With GFN1-xTB (tight binding), we obtain for InGaN2 in P3m1 (+2.4% uniaxial strain along [0001]) a cell volume per atom of 15 Å3/atom.

Calculations on Li2NbBiO6 in R-3 with DFT (PBE) yield a cell volume per atom of 12 Å3/atom.

With DFT (PBEsol), we obtain for cubic perovskite BaRuO3 in Pm-3m (at 4 GPa) a cell volume per atom of 12 Å3/atom. As measured, BaRuO3 (R-3m) at ambient pressure has a volume of 13.78 Å³/atom (diffraction).

Calculations on L12 MnNi3 with SevenNet-l3i5 (machine-learned potential) yield a cell volume per atom of 11 Å3/atom. In the lab, it shows a volume of 11.60 Å³/atom (diffraction).

With DFT (PBE), we obtain for RuCo2Ag in P3m1 a cell volume per atom of 13 Å3/atom.

Calculations on MnP-type FeAs (-1.5% biaxial strain in the (001) plane) with PET-OMat-S (machine-learned potential) yield a cell volume per atom of 13 Å3/atom. As measured, unstrained FeAs (Pnma) has a volume of 13.82 Å³/atom (diffraction).

With PET-OMAD-S (machine-learned potential), we obtain for V2TaTiC4 in P2/c (-1.5% biaxial strain in the (100) plane) a cell volume per atom of 9 Å3/atom.

Calculations on Y2GaAlN4 in P3m1 (at 3 GPa) with PET-OMat-S (machine-learned potential) yield a cell volume per atom of 14 Å3/atom.

With DFT-LDA, we obtain for WMo3N4 in P-3m1 (+2% uniaxial strain along [1-100]) a cell volume per atom of 10 Å3/atom.

With DFT-LDA, we obtain for rock salt AlSb in Fm-3m a cell volume per atom of 23 Å3/atom. As measured, AlSb (F-43m) has a volume of 28.86 Å³/atom (diffraction).

Calculations on MoNi in P4/mmm with DFT (PBEsol) yield a cell volume per atom of 13 Å3/atom.

With GFN1-xTB (tight binding), we obtain for HfSi5N8 in Pm a cell volume per atom of 12 Å3/atom.

With SevenNet-0+D3(BJ) (machine-learned potential), we obtain for AgInAsCl in I212121 (-1% biaxial strain in the (001) plane) (remark: doubtful: it relaxed to a cell whose proportions differ from the given one's by over 8%) a cell volume per atom of 27 Å3/atom.

With r2SCAN meta-GGA, we obtain for ScAlO3 in Cm (-2.4% uniaxial strain along [100]) a cell volume per atom of 11 Å3/atom. In the lab, unstrained ScAlO3 (Pnma) shows a volume of 9.30 Å³/atom (diffraction).

Calculations on NiFe in C2/m (+1.5% biaxial strain in the (100) plane) with DFT (PBE) yield a cell volume per atom of 12 Å3/atom. Measurements on unstrained NiFe (P4/mmm) find a volume of 11.49 Å³/atom (diffraction).

Calculations on antifluorite K2SnCl6 (+0.75% biaxial strain in the (001) plane) with PET-MAD-S 1.6 (machine-learned potential) yield a cell volume per atom of 28 Å3/atom. Experiment gives unstrained K2SnCl6 (Fm-3m) a volume of 27.64 Å³/atom (diffraction).

Calculations on In2Ga2AlP5 in C222 with DFT (PBEsol) (remark: doubtful: it relaxed to a cell whose proportions differ from the given one's by over 8%) yield a cell volume per atom of 22 Å3/atom.

With Buckingham (force field), we obtain for TiO2 in P6422 a cell volume per atom of 21 Å3/atom. As measured, TiO2 (P42/mnm) has a volume of 10.39 Å³/atom (300 K, diffraction).

With RPBE, we obtain for CdZnS2 in P-4m2 (+1% biaxial strain in the (110) plane) a cell volume per atom of 24 Å3/atom.

Calculations on PtZrP2 in P4/nmm with DFT (PBE) yield a cell volume per atom of 16 Å3/atom.

Calculations on H4ScNF4 in I4/mcm (at 6 GPa) with PBE+D3(BJ) yield a cell volume per atom of 9 Å3/atom. In the lab, H4ScNF4 (Pnma) at ambient pressure shows a volume of 10.73 Å³/atom (93 K, diffraction).

With MACE-MPA-0 (machine-learned potential), we obtain for LiC in Immm (-1% biaxial strain in the (001) plane) a cell volume per atom of 12 Å3/atom. Experimentally, unstrained LiC (Immm) has a volume of 11.99 Å³/atom (diffraction).

Calculations on Li2InPb in Fm-3m with r2SCAN meta-GGA yield a cell volume per atom of 21 Å3/atom.

With optB88-vdW, we obtain for FeCo4Ni in P3m1 (+1% biaxial strain in the (0001) plane) a cell volume per atom of 11 Å3/atom.

Calculations on SiSeBr2 in C2/m with rVV10 yield a cell volume per atom of 27 Å3/atom.

Calculations on W3Ti2Al4 in C222 with MACE-MPA-0 (machine-learned potential) yield a cell volume per atom of 16 Å3/atom.

Calculations on CaCu5-type LaCo5 with DFT (PBEsol) yield a cell volume per atom of 14 Å3/atom. Measurements on LaCo5 (P6/mmm) find a volume of 14.96 Å³/atom (diffraction).

With DFT (PBEsol), we obtain for ZnSnPAs in P3m1 a cell volume per atom of 24 Å3/atom.

With DFT-LDA, we obtain for TaNbC in P3m1 (-1.5% biaxial strain in the (0001) plane) a cell volume per atom of 13 Å3/atom.

With DFT-LDA, we obtain for AlB5P6 in Amm2 a cell volume per atom of 16 Å3/atom.

With PBE+U, we obtain for Tl2Ti2V2O11 in C2/m a cell volume per atom of 13 Å3/atom.

Calculations on InAu3O2 in Pmma (+1.5% uniaxial strain along [001]) with r2SCAN meta-GGA yield a cell volume per atom of 19 Å3/atom.